First-principles data

| compound | symmetry | system | method | remark | total magnetic moment per atom [μB/atom] | expt. |
|---|---|---|---|---|---|---|
| (001) PtCo surface | #10 | thickness t = 19.4 Å | r²SCAN | - | 1.15 | - |
| FeMnP2 | #31 | - | r²SCAN | - | 0.42 | - |
| (110) L10 FeNi surface | - | thickness t = 8.7 Å | GGA-PBEsol | - | 1.68 | - |
| inverse Heusler RuMn2Si | #216 | - | vdW-DF | doubtful | 0.50 | - |
| Fe2CoNiB2 | Fmm2 | (110) surface, 5.4 Å film | GGA-PBEsol | - | 0.96 | - |
| Ni | - | (0001) film, about 10 Å thick, with Au for the outermost Ni | r²SCAN | - | 0.42 | - |
| Fe2GeSi | P-6m2 | - | GGA-PBEsol | - | 0.57 | FeSi0.5Ge0.5 (alloy, cubic FeSi type, P213): saturation moment per atom 0.1 μB (polycrystal, 5 K, spontaneous moment, SQUID magnetometry) |
| magnesia | - | (0001) film, roughly 11 Å in thickness, outermost Mg sites occupied by Ni | GGA-PBE | - | 0.39 | - |
| Al3NiCoRh | #71 | - | WC | - | 0.09 | - |
| GdVO4 | I41/amd | (110) surface, 7.7 Å film | LAK | - | 1.17 | - |
| Rb2LiFeF6 | P-3m1 | (11-20) surface, 12.1 Å film | GGA-PBEsol | - | 0.50 | - |
| NiO8ICl | #146 | - | PBE0 | - | 0.18 | - |
| RhFeGe | #189 | - | r²SCAN | - | 1.00 | - |
| Co2RhRu | #123 | - | optB88-vdW | - | 0.60 | - |
| (110) Ni3Fe2Mn surface | #47 | thickness t = 6.1 Å | r²SCAN | - | 1.90 | - |
| (11-20) CuCo surface | #187 | thickness t = 6.1 Å | GGA-PBE | - | 0.85 | - |
| CoMnP | #189 | - | GGA-PBE | - | 1.01 | CoMnP (Pnma): saturation moment per atom 1.01 μB (powder, magnetization) |
| (110) bcc elemental iron surface | #229 | thickness t = 5.9 Å | GGA-PBE | - | 2.52 | - |
| (11-20) NiPtFeMn surface | #160 | thickness t = 4.0 Å | GGA-PBEsol | not the ground state | 1.91 | - |
| (010) CuNiCo3 surface | #44 | thickness t = 5.3 Å | GGA-PBE | - | 1.21 | - |
| VHfO4 | #113 | - | WC | - | 0.17 | - |
| VBiSe4 | #10 | - | PBE+D3(BJ) | doubtful: the cell's symmetry or starting geometry may have kept it from a lower structure | 0.07 | - |
| Pd3CoV3TiSi4 | #6 | - | GGA-PBEsol | - | 0.10 | - |
| H2CuSO5 | #2 | sheet, 2-layer | r2SCAN+rVV10 | - | 0.11 | - |